DFT results

Formula	Space group	System	experiment	Functional	Remark	Result
nickel chromate	Cmcm, orthorhombic	(001) plane strained biaxially by +1.6%, remaining dimensions unchanged	-	DFT (LDA)	-	max. atomic spin moment ms 1.046 μ_B; strain energy per atom 4.143 meV per atom; mean in-plane normal stress in the tension-positive convention 4.377 GPa
MnFe2Al	I4/mmm	-	-	DFT (LDA)	-	max. atomic spin moment ms 2.034 μ_B
Sc2BiTiO6	R32, rhombohedral	at a pressure of 2 GPa	-	DFT-r2SCAN	-	max. atomic spin moment ms 0.443 μ_B
FeBiLaScO6	R3, rhombohedral	[0001] axis strained uniaxially by +0.75%	-	DFT-PBEsol	not the ground state	max. atomic spin moment ms 3.668 μ_B; strain energy per atom 0.259 meV per atom; uniaxial stress (tension positive) 0.759 GPa
MnP-type iron arsenide	-	+0.8% biaxial strain parallel to (001)	unstrained FeAs (orthorhombic MnP-type, Pnma): ordered moment = 0.5 μB (powder, for Fe, 12 K, neutron diffraction)	DFT-PBEsol	-	max. atomic spin moment ms 0.953 μ_B; strain energy per atom 1.501 meV per atom; mean in-plane normal stress in the tension-positive convention 2.382 GPa
Mn2P2S3Se3	Cm	-1.5% biaxial strain in the (001) plane	unstrained MnPS1.5Se1.5 (alloy, layered rhombohedral, MnPSe3 type, R-3): ordered moment = 4.37 μB (for Mn, 15 K, neutron magnetic PDF)	DFT (LDA)	-	max. atomic spin moment ms 4.388 μ_B; strain energy per atom 3.903 meV per atom; mean in-plane normal stress in the tension-positive convention -2.107 GPa
GaEu3O	Pm-3m, cubic	[111] axis strained uniaxially by +3%	-	r2SCAN+rVV10	-	max. atomic spin moment ms 6.537 μ_B
SbFeO3	R3c	-	-	LDA+U	-	max. atomic spin moment ms 4.061 μ_B